{"formula": "(110)-oriented fluorite-type CoSi2 surface", "sg": "#225", "case": "d_slab = 9.4 Å", "xc": "r²SCAN", "work function Φ [eV]": 4.9, "expt.": "CoSi2 (Fm-3m): work function = 4.62 eV (polycrystal)"}
{"formula": "(11-20)-oriented NiAs-type AlAs surface", "sg": "#194", "case": "d_slab = 7.5 Å", "xc": "PBE", "work function Φ [eV]": 5.4}
{"formula": "Sc1 Te10 V1", "sg": "#38", "case": "freestanding sheet, 2 ML", "xc": "PBE+D3(BJ)", "remark": "doubtful", "work function Φ [eV]": 4.8}
{"formula": "(11-20)-oriented Co1 Lu1 Se1 Te1 surface", "sg": "#156", "case": "d_slab = 7.5 Å", "xc": "revPBE", "work function Φ [eV]": 3.4}
{"formula": "(100)-oriented Ca1 Co2 P2 surface", "sg": "#139", "case": "d_slab = 7.6 Å", "xc": "r²SCAN", "work function Φ [eV]": 4.1}
{"formula": "Mo1 Si2", "case": "(100) slab, around 8 angstroms thick, outermost molybdenum swapped out for vanadium", "xc": "PBEsol", "work function Φ [eV]": 4.7}
{"formula": "(010)-oriented Si2 Ti1 Zr1 surface", "sg": "#26", "case": "d_slab = 15.5 Å", "xc": "RPBE", "work function Φ [eV]": 3.6}
{"formula": "(11-20)-oriented Hf1 N4 Nb1 Zr2 surface", "sg": "#187", "case": "d_slab = 7.7 Å", "xc": "PBE", "work function Φ [eV]": 3.3}
{"formula": "(111)-oriented Cu3 Pt1 surface", "sg": "#221", "case": "d_slab = 4.3 Å", "xc": "r²SCAN", "work function Φ [eV]": 5.1}
{"formula": "(110)-oriented Mo1 Ti1 surface", "sg": "#221", "case": "d_slab = 11.1 Å", "xc": "PBEsol", "work function Φ [eV]": 4.7}
{"formula": "TiZrNTe2", "case": "Sb substituting for Zr in a sheet, 1 in 7", "xc": "PBEsol", "remark": "doubtful", "work function Φ [eV]": 4.2}
{"formula": "Te2 W1", "sg": "#31", "case": "freestanding sheet, 2 ML", "xc": "PBEsol", "work function Φ [eV]": 4.5, "expt.": "Te2 W1 (Pmn21): work function = 4.9 eV ((001) face, laser ARPES)"}
{"formula": "Ni1 Zr1", "case": "(001) slab, roughly 8 angstroms thick", "xc": "PBE", "work function Φ [eV]": 3.9}
{"formula": "(101)-oriented Co1 Ni1 Si4 surface", "sg": "#123", "case": "d_slab = 6.2 Å", "xc": "LDA", "work function Φ [eV]": 5.1}
{"formula": "CsK4", "sg": "C2/m", "case": "(010) surface, 14.7 Å film", "xc": "r²SCAN", "work function Φ [eV]": 2.3}
{"formula": "Al1 Sb1", "case": "(110) slab, around 8 angstroms thick, outermost antimony swapped out for phosphorus", "xc": "PBEsol+D3(BJ)", "work function Φ [eV]": 5.0}